Computed values

| crystal | symmetry | system | method | remark | result | expt. |
|---|---|---|---|---|---|---|
| AuO$_3$Ru | #47 | - | r2SCAN | - | ΔH$_f$ -0.64 eV/atom | - |
| Ba$_2$Cl$_6$Sr | #189 | - | PBEsol | - | mean atomic volume 26.7 Å^3/atom | - |
| MgCd3SeTe3 | Cm | - | r²SCAN-L | - | mean atomic volume 33.3 Å^3/atom | - |
| BaHfP2 | C2/m | - | HSE06 | - | mean atomic volume 24.5 Å^3/atom | - |
| CaMgPCl | R-3m | - | rVV10 | without LO-TO splitting | highest-frequency Γ mode without LO–TO splitting 333 cm-1 | - |
| Al$_4$GaInP$_6$ | #156 | -2% biaxial strain in the (0001) plane | MS0 | - | E$_{strain}$ 10.19 meV atom⁻¹; average in-plane stress (σ$_{xx}$ + σ$_{yy}$)/2 (tensile > 0) -4.076 GPa | - |
| Bi$_2$NaO$_6$Ta | #146 | +3% biaxial strain in the (10-10) plane, other dimensions held | r²SCAN+D3(BJ)-ATM | - | relative permittivity ε$_r$ (electronic contribution, averaged over directions) 4.817; orientationally averaged refractive index in the long-wavelength limit 2.195 | - |
| YNbO4 | P2/c | +1.2% uniaxial strain along [100] | CHGNet 0.3.0 (machine-learned potential) | - | mean atomic volume 12.7 Å^3/atom | unstrained YNbO4 (C2/c): volume 12.36 Å³/atom (diffraction) |
| stannite Cu$_2$GeHgTe$_4$ | - | - | BEEF-vdW | - | ΔH$_f$ -0.09 eV/atom | - |
| Cd2SeS | P-4m2 | - | r2SCAN | - | ρ 5.138 g/cm3; average nearest-neighbor distance 2.582 angstrom; mean S–neighbor distance (4 nearest neighbors) 2.562 angstrom; mean Se–neighbor distance (4 nearest neighbors) 2.644 angstrom | - |
| AsCaMg$_2$P | #156 | - | PBEsol | - | hole effective mass (harmonic mean over directions) 0.292 m0; Hill shear modulus 40.45 GPa; E$_{VRH}$ 97.96 GPa; elastic stiffness constant C$_{11}$ 113.7 GPa; elastic stiffness constant C$_{12}$ 38.04 GPa | - |
| elpasolite Cl$_6$Cs$_2$KSc | #225 | - | r²SCAN0 | - | calculated min. direct gap 6.820 eV | - |
| Cd$_3$O$_4$Zn | #215 | +1% biaxial strain in the (110) plane | r²SCAN+D3(BJ)-ATM | - | mean atomic volume 15.0 Å^3/atom | - |
| AuCoNi | #107 | - | r2SCAN | - | ΔH$_f$ 0.15 eV/atom | - |
| As$_3$Sc$_4$Te | #65 | - | HSE06 | doubtful: it includes the strain energy of another functional's geometry | ΔH$_f$ -1.55 eV/atom | - |
| AlGa$_5$Sb$_6$ | #21 | - | PET-OMat-S (machine-learned potential) | - | bulk modulus K 47 GPa | - |